Computed values

niningerite (MgS), uniaxially strained by -1.5% along [001], zero transverse strain; DFT (r2SCAN); calculated smallest direct gap: 4.769 eV
rubidium gold selenide (RbAu3Se2) [P-3m1], ε_[0001] = +1.5%, uniaxial; WC; average volume per atom: 28.1 Å^3/atom [expt.: unstrained RbAu3Se2 (P-3m1): volume = 28.17 Å³/atom (diffraction)]